Computed values

Measurements on HgAl2Se4 (I-4) find a volume of 24.99 Å³/atom (diffraction). At the r²SCAN level, HgAl2Se4 (I-42m) shows an average volume per atom of 25.8 Å3/atom.
According to r²SCAN, CoNi3Zn2P2 (Pm) has a rigidity modulus of 61 GPa and a tensile modulus of 161 GPa.
According to PBE, NdTaN2 (P63/mmc) has an average volume per atom of 13.1 Å3/atom.
At the r²SCAN level, Co6AlB6 (Cmmm) shows a ΔHf of -0.26 eV/atom.
According to r²SCAN, MnNiBe2 (F-43m) has a max. atomic moment of 2.86 μ_B, a net magnetization of 0.92 T, a magnitude of the spin polarisation P at the Fermi energy of 6 % and an energy of the lowest non-ferromagnetic order relative to the ferromagnetic state of 95 meV per magnetic atom.
Experimentally, Rb2WS4 (Pnma) has a volume of 29.87 Å³/atom (diffraction). According to r2SCAN+rVV10, Rb2WS4 (Ama2) has an average volume per atom of 32.2 Å3/atom.
At the a test of r2SCAN's magnetic order (no splitting calculated) level, SrRuF5 (C2/c) shows an average altermagnetic spin splitting (HSE06) of 0.000 eV.
According to r²SCAN, La8Ge3I8 (P-3m1) has a computed VBM–CBM gap of 0.00 eV.
At the r²SCAN level, ScB4 (P4/mbm) shows an average volume per atom of 9.4 Å3/atom.
At the r²SCAN level, Na2Ca2(O2)3 (I213) shows a computed VBM–CBM gap of 2.56 eV.
According to r²SCAN, YbMn2Si2 (I4/mmm) has a max. atomic moment of 3.28 μ_B, a net magnetization of 0.00 T, a magnitude of the spin polarisation P at the Fermi energy of 0.0 % and an energy of the lowest non-ferromagnetic order relative to the ferromagnetic state of -115 meV per magnetic atom.
According to r²SCAN, GdLuGa2Al4 (P4/mmm) has a computed VBM–CBM gap of 0.00 eV.
According to r2SCAN+rVV10, CsHgCl3 (P3121) has a ΔHf of -1.50 eV/atom.
At the r2SCAN+rVV10 level, β-SbO2 shows a net magnetic moment μ of 0.00 μB per atom.
At the r²SCAN level, Mn2Be3Ga (R-3m) shows a mass density of 5.31 g/cc, a ΔE vs. competing phases of 52 meV atom⁻¹, a cohesive energy (E_coh) of 3.62 eV/atom and a total density of states (TDOS) at EF of 0.28 per eV per atom.
According to r2SCAN+rVV10, AgRhF6 (P42/mcm) has a ΔHf of -1.56 eV/atom.